- rutile hafnium(IV) oxide, +3% uniaxial strain along [110], other dimensions held: HSE03 calculated minimum direct band gap 5.157 eV [experiment: unstrained HfO2 (monoclinic, P21/c): smallest direct gap 5.61 eV (powder, 300 K, diffuse reflectance)]
- TaNb2CN2 [No. 44], +1.5% biaxial strain in the (001) plane: DFT-PBEsol calculated band gap E_g 0.00 eV
- Ti3PtGe4 [No. 6]: DFT (LDA) electronic density of states near the Fermi level (within about 0.2 eV) 0.513 states/eV per atom
- ZrSnSe4, nanosheet, +1% uniaxial strain in its plane, at right angles to a shortest lattice vector: DFT (r2SCAN) electronic density of states near the Fermi level (within about 0.2 eV) 0.161 states/eV per atom
- ordered Sn0.5Si0.5O2 [No. 5], -1.2% biaxial strain in the (010) plane: MACE-MPA-0+D3(BJ) (machine-learned potential) average volume per atom 17.5 Å³/atom
- Na3AlGeSe [No. 46]: SevenNet-0+D3(BJ) (machine-learned potential) average volume per atom 24.2 Å³/atom
- TiSi2O6 [No. 5]: DFT (r2SCAN) average volume per atom 14.3 Å³/atom
- BaSrTi2O6 (BST 50/50) [No. 225], -0.5% uniaxial strain along [110]: DFT-PBE average volume per atom 12.6 Å³/atom
- In5Sn [R32]: DFT (r2SCAN) (remark: doubtful: it includes the strain energy of another functional's geometry) E_f 0.06 eV/atom
- rock salt vanadium(IV) carbide [No. 225], -1% biaxial strain in the (001) plane: GFN1-xTB (tight binding) energy difference ΔE with respect to the unstrained lattice 1.803 meV per atom, ⟨σ_∥⟩ (tension positive) -4.667 GPa
- ordered Sn0.25Si0.25Ge0.5 [No. 8]: PET-OMat-S+D3(BJ) (machine-learned potential) average volume per atom 24.8 Å³/atom
- CsCl-type CoTi: DFT (r2SCAN) C12 102.4 GPa, C44 89.23 GPa, largest local spin magnetic moment μ_spin 1.378 Bohr magnetons, ν_VRH 0.267, v_L (polycrystal) 6.467 km s⁻¹, polycrystalline transverse sound velocity 3.644 km s⁻¹ [experiment: C12 129 GPa (rectangular parallelepiped resonance), C44 68 GPa (rectangular parallelepiped resonance)]
- beta1-trinickel silicide: PW91 (remark: doubtful) electronic density of states near the Fermi level (within about 0.2 eV) 0.476 states/eV per atom
- NbVO4 [No. 65], +2.25% uniaxial strain along [001]: DFT-PBEsol average volume per atom 10.8 Å³/atom
- Ge2ZrHfO6 [P4/mmm]: DFT-PBE (remark: doubtful: it includes the strain energy of another functional's geometry) E_f -2.06 eV/atom
- CrTiN2 [No. 123], on the lattice of CrZrN2: LDA (VWN) total magnetic moment per atom 0.69 μ_B/atom
- tetragonal strontium titanium trioxide: DFT-PBE crystallographic density D_x 4.998 g cm⁻³, mean NN distance 2.111 Å, a 5.557 Å, lattice parameter c 7.896 Å, average distance from the Ti site to its 6 nearest neighbors 1.973 Å [experiment: a = 5.507, c = 7.796 Å (50 K); SrTiO3 (Pm-3m): density 5.13 g/cm³ (synthetic)]
- YReSi [P4/nmm]: DFT (r2SCAN) electronic density of states near the Fermi level (within about 0.2 eV) 0.763 states/eV per atom
- CsLiTa2O6 [No. 225], at 2.5 GPa: PBE0@PBE calculated minimum direct band gap 4.576 eV
- InGaAl2O6 [No. 8], -1% biaxial strain in the (010) plane: DFT-PBEsol energy difference ΔE with respect to the unstrained lattice 2.193 meV per atom, ⟨σ_∥⟩ (tension positive) -3.230 GPa
- Cd4SSeTe2 [R3m]: PET-OMAD-S (machine-learned potential) average volume per atom 30.2 Å³/atom
- rutile SnO2 [P42/mnm], at 4 GPa: rigid-ion Morse (force field) softest optical mode frequency at q = 0 (negative if unstable) 160.5 cm-1
- In3Ga2Al3P8 [No. 8], +0.75% biaxial strain in the (001) plane: DFT (LDA) (remark: doubtful: the result may owe much to the strain of another method's geometry) calculated minimum direct band gap 1.192 eV
- YAl4N5 [No. 166]: DFT-PBEsol (remark: doubtful: it includes the strain energy of another functional's geometry) E_f -1.52 eV/atom
- ordered InP0.5As0.5 [No. 31]: DFT-PBEsol E_f -0.20 eV/atom
- Al3B5As8 [Pm], at 6 GPa: PBE+D3(BJ) a 6.006 Å, unit cell dimension b 3.223 Å, lattice parameter c 12.56 Å, crystallographic density D_x 5.043 g cm⁻³, mean NN distance 2.045 Å, distance from arsenic to the closest atom in its first coordination shell 1.986 Å
- CdSnSe2 [No. 99]: rev-vdW-DF2 mean NN distance 2.771 Å, a 5.253 Å, lattice parameter c 3.947 Å, average distance from the Se site to its 4 nearest neighbors 2.835 Å
- InGaAlP3 [No. 156]: PET-MAD-S 1.6 (machine-learned potential) softest optical mode frequency at q = 0 (negative if unstable) 58.59 cm-1
- Ga5P2As2Sb [No. 44]: hybrid DFT (HSE06) calculated minimum direct band gap 1.327 eV
- InBNAs [No. 187], at 0.5 GPa: PBE+D3(BJ)+SOC average volume per atom 18.7 Å³/atom
- Na6CO [No. 187]: MACE-MPA-0 (machine-learned potential) average volume per atom 18.9 Å³/atom
- MgZnGeO4 [No. 74], +2% uniaxial strain along [100]: rigid-ion Morse (force field) energy difference ΔE with respect to the unstrained lattice 3.321 meV per atom, stress along the uniaxial loading direction (positive for tension) 5.063 GPa